Task: estimate the PBE0+D3(BJ)-ATM result for the (110) surface of rutile TiO2 (P42/mnm) (16.2 Å film).
Answer: theoretical direct band gap 3.935 eV
When bulk TiO2 (rutile, P42/mnm) is measured, the smallest direct gap is 3.2 eV.

Task: estimate the PW91 result for InAg3O2 (Pmma).
Answer: near-Fermi-level density of states (DOS, window half-width ≈ 0.4 eV) 0.169 states/eV per atom

Q: What does GGA-PBEsol give for GeSi3C3Sn (Cm)?
A: The lattice parameter along the a axis is 12.55 angstrom, the cell length b is 3.397 angstrom, the c lattice constant is 5.891 angstrom and the β (conventional cell) is 116.1 °.

Task: estimate the MACE-MPA-0 (machine-learned potential) result for Ga1 H2 O4 Y1 (Pm, monoclinic).
Answer: Voigt–Reuss–Hill shear modulus 49.78 GPa, Young's modulus (Voigt–Reuss–Hill average) 130.5 GPa, largest normal-mode wavenumber at the simulation cell's Brillouin-zone center 2868 cm-1, excess enthalpy over a mechanical mixture of Pmn21 HYO2 and Pmn21 HGaO2 66.42 meV/atom, Poisson's ratio from the Hill-averaged bulk and shear moduli 0.311 and longitudinal wave speed cL in a polycrystal 6.251 km s⁻¹

Q: What does r²SCAN give for Ag3 Mg1 (I4/mmm, tetragonal)?
A: The near-Fermi-level density of states (DOS, window half-width ≈ 0.2 eV) is 0.271 states/eV per atom and the mean magnitude of the group velocity on the Fermi surface is 13.63 10⁵ m/s.

Task: estimate the LDA result for Co1 Ga2 Ru1 (110) (P4/mmm, tetragonal) (6.2 Å film).
Answer: mean NN distance 2.451 angstrom, film thickness (nucleus to nucleus) 4.318 angstrom and minimum atomic pair distance r_min 2.363 angstrom

Task: estimate the PBE+D3 result for Ge2 Pb1 Sn1 (11-20) (P3m1, trigonal) (4.5 Å film).
Answer: theoretical direct band gap 0.435 eV

Task: estimate the GGA-PBE result for a neutral germanium vacancy (V_Ge) in ordered RuGe0.25Si0.75 (R3, rhombohedral) (32-atom cell, from the pure elements) (remark: doubtful: it includes the strain energy of another functional's geometry).
Answer: E_f 2.01 eV

Task: estimate the r2SCAN+rVV10 result for a tantalum dopant on a molybdenum site (Ta_Mo) (next to 6 Te) in Mo4 S1 Se3 Te4 (P3m1, trigonal) (1 in 16).
Answer: lattice parameter along the a axis 3.407 angstrom, c lattice constant 27.14 angstrom, ⟨d⟩ from the doped site to its 6 NNs 2.754 angstrom and ΔV_atom/V_atom 0.495 %

Task: estimate the MACE-MPA-0 (machine-learned potential) result for rutile OsO2.
Answer: volume 10.9 Å³ per atom
Experimentally, OsO2 (P42/mnm) has a volume of 10.75 Å³/atom (diffraction).

Q: What does MACE-MPA-0 (machine-learned potential) give for CoAgCu (I4mm)?
A: The heat of formation is 0.28 eV atom⁻¹.

Task: estimate the RPBE result for Au1 Cu1 Sn2 (11-20) (P-3m1, trigonal) (8.5 Å film).
Answer: work function φ 4.20 eV

Task: estimate the revPBE result for C1 Si7 (P-43m, cubic).
Answer: near-Fermi-level density of states (DOS, window half-width ≈ 0.4 eV) 0.066 states/eV per atom

Task: estimate the rigid-ion Morse (force field) result for ordered Mg0.8Zn0.2O (010) (Immm, orthorhombic) (4.2 Å film).
Answer: surface energy 1.07 J/m2

Task: estimate the r²SCAN result for Sc4 Te2 V1 Zr2 (Amm2, orthorhombic).
Answer: heat of formation -0.61 eV atom⁻¹

Q: What does AM05 give for Ge6 S3 Se2 Te1 (P3m1, trigonal) (remark: doubtful: it includes the strain energy of another functional's geometry)?
A: The heat of formation is -0.18 eV atom⁻¹.

Task: estimate the PBE+D3(BJ) result for ordered InAs0.75Sb0.25 (P3m1, trigonal).
Answer: theoretical E_gap 0.00 eV

Q: What does SevenNet-l3i5 (machine-learned potential) give for Al4 C1 (R-3m, rhombohedral)?
A: The heat of formation is 0.32 eV atom⁻¹.

Task: estimate the GGA-PBEsol result for a nitrogen dopant on an oxygen site (N_O) in hexagonal GeO2 (1 in 18) (remark: doubtful: it includes the strain energy of another functional's geometry).
Answer: substitutional energy 4.34 eV

Task: estimate the GGA-PBEsol result for As1 Bi1 Ga1 In1 (R3m, rhombohedral).
Answer: theoretical gap between the highest occupied and lowest unoccupied levels 0.000 eV

Task: estimate the r²SCAN result for Cu5 Ni1 (010) (C2/m, monoclinic) (3.6 Å film).
Answer: work function φ 4.78 eV

Task: estimate the GGA-PBEsol result for the (110) surface of LiRh2As (Fm-3m) (8.3 Å film).
Answer: work function φ 4.14 eV

Task: estimate the r2SCAN+rVV10+SOC result for a neutral carbon vacancy (V_C) (next to 5 Nb and 1 Ti) in C4 Nb2 Ta1 Ti1 (P4mm, tetragonal) (32-atom cell, from the pure elements) (remark: doubtful: it includes the strain energy of another functional's geometry).
Answer: E_f 0.77 eV

Task: estimate the HSE06@PBE result for Cd2ZnS2Se (I-4m2).
Answer: theoretical direct band gap 1.977 eV

Task: estimate the GGA-PBE result for O3 Te1 (11-20) (R-3c, rhombohedral) (5.1 Å film).
Answer: surface energy 0.97 J/m2

Task: estimate the r²SCAN result for a neutral nitrogen vacancy (V_N) (site 8 of 16) in Ge1 N4 Si2 (P1, triclinic) (28-atom cell).
Answer: average outward breathing displacement of the defect's nearest neighbours -0.080 angstrom and maximum host-atom displacement 0.412 angstrom

Task: estimate the GGA-PBEsol result for ordered In0.5Al0.5Sb (11-20) (P3m1, trigonal) (4.5 Å film).
Answer: surface energy 0.43 J/m2

Task: estimate the PET-MAD-S 1.6 (machine-learned potential) result for Ir1 Pt1 Si2 (010) (P21/m, monoclinic) (5.4 Å film).
Answer: surface energy 1.96 J/m2

Task: estimate the GGA-PBE result for Pb substituting for Al in ScAlO3 (R3c) (12.5% Pb).
Answer: theoretical widest band gap in the vicinity of the Fermi level 2.221 eV and theoretical gap between the highest occupied and lowest unoccupied levels 0.205 eV

Task: estimate the rev-vdW-DF2 result for a two-dimensional crystal of r-BN (2 layers).
Answer: harmonic average of the effective mass of holes over crystal directions 1.323 mₑ

Task: estimate the HSE result for the (001) surface of alpha-cristobalite SiO2 (P41212) (12.4 Å film).
Answer: theoretical direct band gap 5.431 eV
Measurements on bulk SiO2 (P42/mnm) find an optical gap of 8.75 eV (single crystal, 290 K, optical absorption threshold).

Task: estimate the GGA-PBEsol result for Ge1 O4 Ti1 (P21/c, monoclinic).
Answer: lattice parameter along the a axis 5.384 angstrom, cell length b 4.494 angstrom, c lattice constant 5.356 angstrom, mass density 5.153 g/cc, mean NN distance 1.901 angstrom and β (conventional cell) 113.4 °